DFT results

| compound | symmetry | method | calculated band gap [eV] | experiment |
|---|---|---|---|---|
| cesium indium chloride CsInCl3 | I4/m | PBE0 | 3.7 | optical gap = 2.9 eV (charge-ordered distorted double perovskite, 300 K, optical absorbance in diamond anvil cell) |